Computed values

Q: What does GGA-PBEsol give for MnGaAl (P4_2/mmc)?
A: The near-Fermi-level density of states (DOS, window half-width ≈ 0.2 eV) is 0.483 states/eV per atom, the spin polarisation near the Fermi level is 0.08 %, the G_VRH is 76.17 GPa, the isotropic Young's modulus in the Voigt–Reuss–Hill (VRH) scheme is 187.2 GPa, the C11 is 250.8 GPa and the C12 is 5.74 GPa.

Task: estimate the HSE12 result for LaVO3 (lanthanum vanadite) (Imma).
Answer: volume per atom 12.0 Å³/atom
Experiment gives LaVO3 (Pnma) a volume of 12.08 Å³/atom (diffraction).

Q: What does TM give for Sc2STe2 (R-3m) (remark: doubtful: it includes the strain energy of another functional's geometry)?
A: The formation energy is -1.45 eV atom⁻¹.

Task: estimate the DD-RSH-CAM result for Mg6TiSe8 (Fm-3m).
Answer: calculated E_gap 2.23 eV

Task: estimate the GGA-PBEsol result for Li4CuBr5 (R3m).
Answer: harmonic mean of the directional hole effective masses 0.988 m_0

Task: estimate the SCAN+rVV10 result for MnPd4 (P-1) (remark: doubtful: it includes the strain energy of another functional's geometry).
Answer: formation energy -0.29 eV atom⁻¹

Q: What does PET-OMat-S (machine-learned potential) give for In2AlSbAs2 (Imm2)?
A: The ΘD (elastic) is 245.2 K.

Task: estimate the MACE-MPA-0 (machine-learned potential) result for Heusler-type trimanganese silicide.
Answer: bulk modulus B 161 GPa

Task: estimate the GGA-PBEsol result for MgV2O6 (magnesium metavanadate) (P-31m).
Answer: formation energy -2.44 eV atom⁻¹
Experimentally, MgV2O6 (C2/m) has a formation enthalpy of -2200 kJ/mol (298 K, Kubaschewski's thermochemical tables).

Q: What does r²SCAN give for Ru2CoSi (F-43m) (on the lattice of Fe2CoSi)?
A: The near-Fermi-level density of states (DOS, window half-width ≈ 0.2 eV) is 0.806 states/eV per atom, the mean Fermi velocity ⟨vF⟩ is 3.236 10⁵ m/s, the spin polarisation near the Fermi level is 24.73 %, the G_VRH is 71.49 GPa, the isotropic Young's modulus in the Voigt–Reuss–Hill (VRH) scheme is 204.2 GPa and the C11 is 492.2 GPa.

Task: estimate the r²SCAN result for Zn2CdTe3 (Cmc2_1).
Answer: volume per atom 30.6 Å³/atom

Q: What does GGA-PBEsol give for RbBrCl2 (R-3m)?
A: The ΘD (elastic) is 147.6 K.

Q: What does r²SCAN give for Na2MnSnSe4 (I-4)?
A: The maximum spin magnetic moment on a single atom is 4.300 μB.

Q: What does GGA-PBEsol give for K4ThS4 (C2/m)?
A: The calculated E_gap is 2.26 eV.

Q: What does PET-OMat-S (machine-learned potential) give for Fe3Ga2Si4 (Cmcm)?
A: The volume per atom is 12.6 Å³/atom.

Task: estimate the r²SCAN+D3(BJ) result for C30H36Br2N2O4 (P-1) (remark: doubtful: the cell isn't fully relaxed).
Answer: volume per atom 9.2 Å³/atom
In the lab, C30H36Br2N2O4 (P-1) shows a volume of 9.52 Å³/atom (153 K, diffraction).

Task: estimate the r²SCAN result for PtS (platinum(II) sulfide) (P4_2/m) (remark: doubtful).
Answer: harmonic mean of the directional hole effective masses 0.699 m_0

Q: What does PET-MAD-S 1.6 (machine-learned potential) give for BaAgCuBi2 (P4/nmm)?
A: The formation energy is -0.46 eV atom⁻¹.

Task: estimate the PET-OMat-S (machine-learned potential) result for MnIr8 (I4/mmm).
Answer: bulk modulus B 266 GPa

Q: What does r²SCAN+D3(BJ) give for C8H6Br2N2 (Pca21)?
A: The electron effective mass is 1.70 m_0.

Task: estimate the r²SCAN result for WMo6 (C2/m) (biaxially strained by +1.6% in the (001) plane, cell otherwise fixed).
Answer: near-Fermi-level density of states (DOS, window half-width ≈ 0.2 eV) 0.588 states/eV per atom, strain-induced change in total energy 14.88 meV atom⁻¹ and average in-plane stress (tensile positive) 9.440 GPa

Task: estimate the PET-OMat-S (machine-learned potential) result for Ca2LaPt2PdPb3 (Amm2).
Answer: G_VRH 24.83 GPa, isotropic Young's modulus in the Voigt–Reuss–Hill (VRH) scheme 66.10 GPa, VRH Poisson's ratio 0.331, longitudinal sound velocity vl (polycrystalline) 3.120 km s⁻¹, S-wave velocity of the polycrystalline material 1.569 km s⁻¹ and ΘD (elastic) 180.5 K

Q: What does PET-OMat-S (machine-learned potential) give for ScPtPdCu (Pmmm)?
A: The volume per atom is 15.4 Å³/atom.

Q: What does vdW-DF-C09 give for SnGeBi4Te8 (Cm) (+3% uniaxial strain along [010], other dimensions held)?
A: The strain-induced change in total energy is 6.745 meV atom⁻¹ and the σ_uniaxial (tensile > 0) is 2.164 GPa.

Task: estimate the PET-MAD-S 1.6 (machine-learned potential) result for KScS2 (C2).
Answer: G_VRH 6.01 GPa, isotropic Young's modulus in the Voigt–Reuss–Hill (VRH) scheme 15.26 GPa, VRH Poisson's ratio 0.271, longitudinal sound velocity vl (polycrystalline) 3.306 km s⁻¹, S-wave velocity of the polycrystalline material 1.853 km s⁻¹ and ΘD (elastic) 187.4 K

Q: What does HSE give for CsLaCdS3 (Cmcm)?
A: The formation energy is -1.62 eV atom⁻¹.

Q: What does r²SCAN+D3(BJ) give for C3H6N8O (P21/c) (at 4 GPa)?
A: The lowest Γ-point phonon frequency excluding acoustic modes (imaginary reported as negative) is 70.83 cm⁻¹.

Q: What does r²SCAN+D3(BJ) give for C4H6Se4 (P21/c) (remark: doubtful: the cell's symmetry or starting geometry may have kept it from a lower structure)?
A: The formation energy is 0.12 eV atom⁻¹.

Task: estimate the r²SCAN result for Sc2FeZn4Ge2 (I4/mmm) (spins alternating (110) planes).
Answer: calculated E_gap 0.00 eV

Q: What does r²SCAN give for YSc2Al2N5 (R3m) ((0001) in-plane biaxial strain of -1%)?
A: The εzz (z normal to the (0001) plane) is 0.367 %.

Task: estimate the GGA-PBEsol result for LaY4 (R-3m).
Answer: volume per atom 31.5 Å³/atom

Task: estimate the PET-OMat-S (machine-learned potential) result for Mn2Fe3Co2Pt (C2/m).
Answer: formation energy -0.05 eV atom⁻¹